Simulation summary

BiPb2TaO6 (Fm-3m); r2SCAN; average electron effective mass: 0.35 m_e
YZn intermetallic (Pm-3m), cell parameters taken from LaZn; PBEsol+SOC; mean density of states in a window of roughly ±0.2 eV centred on E_F: 1.126 states/eV per atom; mean Fermi speed: 3.199 10⁵ m/s
glaserite-type K3NaSe2O8 (P-3m1), -1.5% uniaxial strain along [1-100]; LDA; computed band-gap energy: 3.78 eV
Be (P63/mmc), ε_biax = +1.6% in the (0001) plane; PBEsol; computed band-gap energy: 0.00 eV [measured: unstrained Be (P63/mmc): band gap 0 eV (a metal, no gap)]
antifluorite Mg2Pb, -2% strain applied along the [110] axis; PBEsol; minimum optical phonon frequency ω_min at the Γ point (imaginary modes negative): 170.9 cm^-1
Sc4InN5 (scandium indium nitride) (I4/m); MACE-MPA-0 (machine-learned potential); minimum optical phonon frequency ω_min at the Γ point (imaginary modes negative): 163.1 cm^-1
ZrTiO4 (C2/m); MACE-MPA-0 (machine-learned potential); formation energy per atom: -3.33 eV atom⁻¹ [measured: ZrTiO4 (Pbcn): formation enthalpy -2024.1 kJ/mol (298 K)]
Zr4TaC5 (zirconium tantalum carbide) (I4/mmm), -0.8% strain applied along the [100] axis; SevenNet-0 (machine-learned potential); E_strain: 0.857 meV per atom; uniaxial stress (+ tensile, − compressive): -2.688 GPa